{"compound": "Ca2Pd3Au4", "space_group": "Fmmm, no. 69", "method": "DFT-r2SCAN", "mass density [g cm⁻³]": 11.58, "signed distance to the hull of all other phases (positive above) [meV atom⁻¹]": -34, "E_coh [eV atom⁻¹]": 3.98, "DOS at the Fermi level [per eV per atom]": 0.29}
{"compound": "orthorhombic PbZrO3", "system": "H_i center", "method": "r2SCAN, against HSE06's band edges", "donor energy level below the bottom of the conduction band [eV]": 0.92, "ionisation energy of the defect's deepest level with respect to the closer band edge [eV]": 0.92, "energy of the defect's acceptor level (E_VBM = 0) [eV]": 2.94, "E_f(H_i⁺, EF = E_VBM) [eV]": -1.17}
{"compound": "Mn4FeGa", "space_group": "Cmmm, no. 65", "method": "DFT-r2SCAN", "largest local moment [μ_B]": 3.37, "μ_0M_s [T]": 0.00, "modulus of the electron spin polarization P(EF) [%]": 0.00, "lowest energy among non-FM spin configurations, referenced to FM [meV per magnetic atom]": -194}
{"compound": "LaP3O9", "space_group": "C2221, no. 20", "method": "DFT-HSE06", "mean atomic volume [Å^3/atom]": 14, "experiment": "volume = 13.90 Å³/atom (diffraction)"}
{"compound": "BSe", "space_group": "R-3m", "method": "r2SCAN+D4", "total magnetic moment per atom [μB per atom]": 0.0}
{"compound": "Bi3ScO6", "space_group": "R-3, no. 148", "method": "DFT-HSE06", "calculated smallest direct band-gap energy Eg,dir [eV]": 3.61, "calculated Eg^SOC [eV]": 3.20}
{"compound": "CaHf3N4", "space_group": "Pm-3m, no. 221", "method": "DFT-r2SCAN", "modulus of elasticity in shear [GPa]": 179, "Young's modulus of elasticity [GPa]": 432}
{"compound": "MgCu2Ga3", "space_group": "Immm, no. 71", "system": "(103) face", "method": "DFT-r2SCAN", "WF [eV]": 4.1}
{"compound": "Mn4Sb3Te", "space_group": "P-6m2, no. 187", "method": "DFT-r2SCAN", "mean atomic volume [Å^3/atom]": 23}
{"compound": "Fe8Al2Si", "space_group": "C2/m, no. 12", "method": "DFT-PBEsol", "total magnetic moment per atom [μB per atom]": 0.0}
{"compound": "SiBr2Cl2", "space_group": "C2/c, no. 15", "method": "r2SCAN+rVV10", "mean atomic volume [Å^3/atom]": 30}
{"compound": "Pd5Se4", "space_group": "P21/c, no. 14", "system": "(10-1) face", "method": "RPBE", "WF [eV]": 5.0}
{"compound": "Y3Bi8ScTa4O28", "space_group": "P2/m", "method": "r2SCANh", "total magnetic moment per atom [μB per atom]": 0.0}
{"compound": "Cd4BeSe5", "space_group": "I-4, no. 82", "method": "HSEsol", "total magnetic moment per atom [μB per atom]": 0.0}
{"compound": "CaGdO2", "space_group": "R-3m", "system": "interstitial N", "method": "DFT-r2SCAN", "total magnetic moment of the cell with one extra N atom relative to the pristine cell [μ_B]": 0.17}
{"compound": "BaMg2F6", "space_group": "P4/mmm, no. 123", "method": "DFT-r2SCAN", "mass density [g cm⁻³]": 3.84, "signed distance to the hull of all other phases (positive above) [meV atom⁻¹]": 44, "E_coh [eV atom⁻¹]": 5.11}
{"compound": "YCuIn", "space_group": "P-62m", "system": "(11-21) surface", "method": "DFT-r2SCAN", "surface energy [J/m^2]": 1.2}
{"compound": "Pr2Ir3Al", "space_group": "P63/mmc", "method": "DFT-r2SCAN", "formation energy [eV atom⁻¹]": -0.8}
{"compound": "Ag2CdSnSe3S", "space_group": "Cm", "method": "DFT-r2SCAN", "formation energy [eV atom⁻¹]": -0.4}
{"compound": "Rh4SnSb3", "space_group": "Pm", "method": "DFT-r2SCAN", "bulk modulus B0 [GPa]": 147}
{"compound": "Ba2Mg3Si4", "space_group": "C2/m, no. 12", "method": "DFT-r2SCAN", "mean atomic volume [Å^3/atom]": 25}
{"compound": "BaMg2Ga2N4", "space_group": "P4/m", "method": "DFT-HSE06", "calculated smallest direct band-gap energy Eg,dir [eV]": 2.89}
{"compound": "Nb4Ga2C", "space_group": "Fd-3m, no. 227", "method": "DFT-r2SCAN", "mean atomic volume [Å^3/atom]": 15}
{"compound": "SmCu6In6", "space_group": "Immm, no. 71", "method": "DFT-r2SCAN", "remark": "4f moments left out", "total magnetic moment per atom [μB per atom]": 0.0}